We ran DFT (r2SCAN) on Al₆Fe₅ in Immm (+0.5% biaxial strain parallel to (010)) and found that its theoretical band gap is 0.00 eV.

When C22H12S4 in P-1 is calculated with rev-vdW-DF2, the theoretical band gap is 1.52 eV.

When ordered In₀.₁₂₅Ga₀.₆₂₅Al₀.₂₅P₀.₂₅As₀.₇₅ in Fmm2 (biaxially strained by -4.5% in the (001) plane, cell otherwise fixed) is calculated with hybrid DFT (HSE06), the theoretical band gap is 1.58 eV.

When CdAuAgSiS₄ in I4̄ is calculated with hybrid DFT (HSE06), the theoretical band gap is 1.69 eV.

We ran MS-B86bl on HfRuGe in P-6m2 (on the lattice of NbRuGe) and found that its theoretical band gap is 0.00 eV.

We ran HISS+SOC on Zr₃Sc₆SO₂ in C2/m and found that its theoretical band gap is 0.00 eV.

We ran DFT-LDA on C₁₀H₁₀F₆IN₂P in C2/m (biaxially strained by -1.5% in the (100) plane, cell otherwise fixed) and found that its theoretical band gap is 3.36 eV.

We ran HSEsol on Pd₅CrTe in P4/mmm and found that its theoretical band gap is 0.00 eV.

When Sn₄Pt in Ccce (+1% [100] uniaxial strain) is calculated with HSE12, the theoretical band gap is 0.00 eV. When unstrained Sn4Pt (orthorhombic Sn4Pt type, Ccce) is measured, the band gap is 0 eV (metallic, no gap).

When PbPd₅Sb in P4/mmm is calculated with BEEF-vdW, the theoretical band gap is 0.00 eV.

When TaLi₃Se₄ in I4̄2m is calculated with HSEsol, the theoretical band gap is 3.11 eV.

We ran rev-vdW-DF2 on AsS in P63/mmc (at 4.5 GPa) and found that its theoretical band gap is 0.00 eV. As measured, AsS (P21/c) at ambient pressure has a band gap of 2.4 eV (single crystal, photoconductivity threshold).

When Cu₂Pd₈Fe in C2/m (biaxially strained by +2% in the (001) plane, cell otherwise fixed) is calculated with hybrid DFT (HSE06), the theoretical band gap is 0.00 eV.

We ran hybrid DFT (HSE06) on ordered Cd₀.₇₅Zn₀.₂₅S in R3̄m (at 8 GPa) and found that its theoretical band gap is 1.08 eV.

We ran DFT (PBEsol) on Ti2SnN in P63/mmc and found that its theoretical band gap is 0.00 eV.

We ran sX-LDA on fcc Ar and found that its theoretical band gap is 9.72 eV. Measurements on it find a band gap of 14.2 eV (fcc).

When Ni₂CoNb₂Si₄ in P3m1 is calculated with hybrid DFT (HSE06), the theoretical band gap is 0.00 eV.

When LaClAt₂ in R3m (+1% biaxial strain parallel to (0001)) is calculated with HSE06+D3, the theoretical band gap is 2.82 eV.

We ran DFT (r2SCAN) on ordered ZnS₀.₂Se₀.₆Te₀.₂ in R3m and found that its theoretical band gap is 0.00 eV.

We ran B1WC on ordered Mg₀.₅Zn₀.₂₅Cd₀.₂₅O in C2/m and found that its theoretical band gap is 3.28 eV.

When ordered W₀.₅Mo₀.₅S₂ in P6̄m2 is calculated with DFT-LDA, the theoretical band gap is 0.84 eV. In the lab, W0.5Mo0.5S2 (alloy, P63/mmc) shows a band gap of 1.4 eV (photoluminescence at ambient conditions).

When ordered Ga₀.₅Al₀.₅P₀.₂₅As₀.₇₅ in P3m1 (+2% [0001] uniaxial strain) is calculated with DFT-LDA, the theoretical band gap is 0.78 eV.

When VCo2 in Immm (on the lattice of VPt2) is calculated with DFT (r2SCAN) (remark: doubtful), the theoretical band gap is 0.00 eV.

We ran HSE06+D3 on C6F4I2 in P21/c (at 1.5 GPa) and found that its theoretical band gap is 4.04 eV.